DFT results

Ga2Al3 (space group Immm), (010) surface, 4.1 Å film
functional: DFT-PBEsol
density of states within about 0.2 eV of the Fermi level: 0.582 states/eV per atom

(11-20) rhombohedral cadmium tin diphosphide surface (space group R3m), 4.2 Å slab
functional: PBE+D3(BJ)
ionization energy: 5.47 eV

trigonal Au5CuSn6 (space group P-3m1)
functional: DFT-PBE
density of states within about 0.4 eV of the Fermi level: 0.359 states/eV per atom

orthorhombic boron monoarsenide (space group Fmm2), atomically thin sheet, layer count 3
functional: rVV10
ionization energy: 4.74 eV

tetragonal tantalum monoarsenide (space group I4_1md), substitutional antimony on the arsenic site (Sb_As), 1 in every 18 substituted
functional: MACE-MPA-0+D3(BJ) (machine-learned potential)
substitution energy: 1.61 eV

monoclinic MgZn5Al4N8 (space group C2)
functional: DFT (r2SCAN)
mean distance from Mg to its 6 nearest neighbours: 2.305 Å
mean distance from Zn to its 6 nearest neighbours: 2.415 Å

VCrF6 (space group R-3)
functional: rSCAN
net moment: 0.62 μB/atom

monoclinic Ga2S3 (space group Cc)
functional: DFT-PBE
volume: 23.0 Å³/atom
experiment: volume = 21.34 Å³/atom (294 K, diffraction)

monoclinic BaTa3O6 (space group Cm), neutral oxygen vacancy (V_O), 30-atom host supercell
functional: DFT (r2SCAN)
density of states within about 0.4 eV of the Fermi level: 0.345 states/eV per atom

monoclinic Al4N3F3 (space group C2)
functional: PET-MAD-S 1.6 (machine-learned potential)
lowest optical phonon at the zone centre (negative if imaginary): 146.8 cm⁻¹

trigonal MgZn3S2Se2 (space group P3m1), substitutional copper on the zinc site (Cu_Zn) (next to 4 Se), 1 in every 12 substituted
functional: MACE-MPA-0+D3(BJ) (machine-learned potential)
substitution energy: 1.50 eV

(110) B2 CoFe surface (space group Pm-3m), 10.0 Å slab
functional: DFT (r2SCAN)
surface energy: 2.69 J/m2

(110) zinc-blende gallium mononitride surface, 6.4 Å slab
functional: DFT-PBEsol
surface energy: 1.92 J/m2

(010) orthorhombic ditantalum pentoxide surface (space group Cmmm), 6.5 Å slab
functional: PBE0@PBE
electron affinity: 2.69 eV
experiment: Ta2O5 (phase not stated): electron affinity = 3.3 eV

trigonal Zn3SSeTe (space group P3m1)
functional: DFT-PBE
hole mass (harmonic mean over directions): 0.215 m_e
shear modulus (Hill average): 26.67 GPa
Young's modulus (Hill average): 68.84 GPa
elastic constant C11: 95.56 GPa
elastic constant C12: 35.72 GPa

(100) tetragonal ordered Ga0.2Al0.8P surface (space group I-4), 13.0 Å slab
functional: DFT-PBEsol
mean distance to the nearest neighbour: 2.326 Å
distance between the film's outermost nuclei: 12.13 Å
shortest distance between two atoms: 2.276 Å